DFT (r2SCAN) gives D022 tantalum trialuminide in No. 139 (-1.5% biaxial strain in the (100) plane) a unit-cell edge length c of 8.377 Å, a crystal density of 7.102 g/cm^3, a mean NN distance of 2.704 Å, a shortest Al–X distance (X in the first shell) of 2.704 Å, a maximum distance from Al to its first-shell neighbors of 2.852 Å and a strain perpendicular to the (100) plane of 0.883 %. In the lab, unstrained TaAl3 (DO22, I4/mmm) shows a = 3.84, c = 8.56 Å. In the lab, unstrained TaAl3 (I4/mmm) shows a density of 7.02 g/cm³ (298 K).
r2SCAN+D3(BJ) gives hexagonal gallium monosulfide (+3% uniaxial strain along [11-20]) a unit-cell edge length c of 15.38 Å, a crystal density of 3.875 g/cm^3, a mean NN distance of 2.323 Å, a shortest S–X distance (X in the first shell) of 2.323 Å, a maximum distance from S to its first-shell neighbors of 2.346 Å and a mean lateral strain ε$_{lat}$ of -0.773 %. Experimentally, unstrained GaS (2H hexagonal (beta), P63/mmc) has a = 3.587, c = 15.504 Å (X-ray diffraction). Experimentally, unstrained GaS (P63/mmc) has a density of 3.864 g/cm³.
HSE06+D3 gives SiSSe in No. 12 (-4.5% biaxial strain in the (001) plane) (remark: doubtful: two programs disagree under rVV10) a unit-cell edge length c of 5.739 Å.
DFT (r2SCAN) gives LaPdGe$_{2}$Si in No. 107 (+2% biaxial strain in the (100) plane) a unit-cell edge length c of 9.947 Å, a crystal density of 6.979 g/cm^3, a mean NN distance of 2.615 Å, a shortest Ge–X distance (X in the first shell) of 2.504 Å, a maximum distance from Ge to its first-shell neighbors of 2.658 Å and a strain perpendicular to the (100) plane of -2.149 %.